Computed values

Q: What does DD-r2SCANH give for PoSe₂ (space group C2/m)?
A: The calculated Eg (direct) is 1.067 eV.

Experiment gives unstrained VPt3 (Pm-3m) a saturation moment per atom of 0.025 μB (4.2 K, high-field magnetization to 150 kOe).
Q: What does HISS give for L12 VPt₃ (-3% uniaxial deformation along [001])?
A: The net magnetic moment μ is 0.31 Bohr magnetons per atom.

Task: estimate the MS1 result for Cs2VI3F (space group Immm) (+1% uniaxial strain along [010]).
Answer: net magnetic moment μ 0.43 Bohr magnetons per atom

Task: estimate the r2SCAN result for ZrRh₂Li (space group P4/mmm) (applied [110]–[001] shear of +1.2%).
Answer: average distance from each atom to its closest neighbor 2.692 Å, smallest first-neighbour distance of zirconium 2.692 Å and distance from zirconium to the furthest atom in its first coordination sphere 2.944 Å

Task: estimate the SevenNet-l3i5 (machine-learned potential) result for VSi₂ (space group Fddd) (-1% (100) biaxial strain).
Answer: total energy per atom referenced to zero strain 2.382 meV/atom and average in-plane normal stress (+ tensile, − compressive) -2.998 GPa

Q: What does r2SCAN give for Ba₂HfTaO₆ (space group Fm-3m) (remark: without LO-TO splitting)?
A: The maximum zone-center phonon frequency (no LO-TO splitting) is 775 cm-1.

Q: What does rev-vdW-DF2 give for SnSH₂ (space group Cm) (fixed GeSH₂ cell) (remark: without LO-TO splitting)?
A: The maximum zone-center phonon frequency (no LO-TO splitting) is 4243 cm-1.

Q: What does PBEsol give for CaCdSe₂ (space group P4/mmm)?
A: The Debye temperature (elastic) is 273.1 K.

Task: estimate the PBEsol result for WAlB4 (space group P6/mmm).
Answer: lowest zone-center optical phonon frequency (negative if imaginary) 118.9 cm-1

Q: What does PBEsol give for BaCaBiTaO₆ (space group Cm)?
A: The average volume per atom is 14.6 Å^3/atom.

Q: What does HSE06 give for ScGaAl2N4 (space group P3m1)?
A: The calculated energy gap is 4.08 eV.

Task: estimate the PBEsol result for ordered SnS₀.₂Se₀.₈ (space group C2/m).
Answer: enthalpy of formation -0.45 eV/atom

Q: What does r2SCAN give for AgAlSiS₄ (space group I-4)?
A: The hole effective mass (harmonic mean over directions) is 1.039 m_e.

Task: estimate the MACE-MPA-0 (machine-learned potential) result for ScZrNi2 (space group P4/mmm).
Answer: elastic tensor component C44 36.21 GPa, Poisson's ratio from the Hill-averaged bulk and shear moduli 0.341, vL (polycrystal) 5.046 km/s, aggregate shear-wave velocity VS 2.481 km/s and Debye temperature (elastic) 325.6 K

Measurements on CdO (Fm-3m) find an optical gap of 2.3 eV (direct).
Task: estimate the HSE06 result for CdO (space group Pm-3n).
Answer: calculated energy gap 1.53 eV

Task: estimate the r2SCAN+D3(BJ) result for ordered Ga₀.₅Al₀.₅Se (space group P-6m2).
Answer: hole effective mass (harmonic mean over directions) 0.406 m_e

Task: estimate the MACE-MPA-0+D3(BJ) (machine-learned potential) result for MgCdZn₂SeS₃ (space group Cm).
Answer: average volume per atom 22.3 Å^3/atom

Q: What does HSE06+D3(BJ) give for Eu4AgAs (space group Cmmm)?
A: The lowest zone-center optical phonon frequency (negative if imaginary) is 54.65 cm-1.

Task: estimate the PBEsol+SOC result for CrAs₂ (space group Pnnm) (remark: not the ground state).
Answer: max. atomic spin moment ms 1.934 Bohr magnetons and maximum on-site orbital magnetic moment (absolute value) 0.008 Bohr magnetons

Task: estimate the LDA result for MgCdSeS (space group Pmm2).
Answer: enthalpy of formation -0.95 eV/atom

Task: estimate the HSE06 result for CrCdInF6 (space group P312).
Answer: enthalpy of formation -2.51 eV/atom

Task: estimate the r2SCAN result for ZrIrP (space group F-43m).
Answer: enthalpy of formation -1.09 eV/atom

Task: estimate the r2SCAN result for LiTiPdIn (space group F-43m).
Answer: calculated energy gap 0.67 eV

Q: What does PBEsol give for Ag₂B (space group Fm-3m)?
A: The average volume per atom is 14.1 Å^3/atom.

Q: What does r2SCAN give for Cs₂LiAlCl₆ (space group P-3m1)?
A: The electron effective mass m* is 0.59 m_e.

Task: estimate the HSE06+D3(BJ) result for Ga₄TeSe₂S (space group Pm).
Answer: lowest zone-center optical phonon frequency (negative if imaginary) 57.35 cm-1

Task: estimate the DSH result for Na₃Sr₃AsSb₂ (space group P-62m) (4.5 GPa).
Answer: calculated Eg (direct) 1.947 eV

Q: What does AM05 give for Au₂Cu₃In (space group P-62m)?
A: The average volume per atom is 15.2 Å^3/atom.

Q: What does PBEsol give for CuAuZnGeSe₄ (space group I-4)?
A: The enthalpy of formation is -0.25 eV/atom.

Q: What does PBEsol+D3(BJ)-ATM give for BaSnN2 (space group I-42d)?
A: The static εr is 18.1.

Q: What does PET-OMat-S (machine-learned potential) give for Hf₂IrCo₃ (space group R-3m)?
A: The average volume per atom is 14.4 Å^3/atom.

Q: What does r2SCAN give for YTl₂BiSe₃S (space group Pm)?
A: The density ρ is 6.980 g/cm^3, the average distance from each atom to its closest neighbor is 2.947 Å, the lattice parameter along the a axis is 7.277 Å, the cell parameter along the b axis is 4.176 Å, the c-axis lattice parameter is 8.009 Å and the ∠(a, c) of the conventional cell is 107.5 °.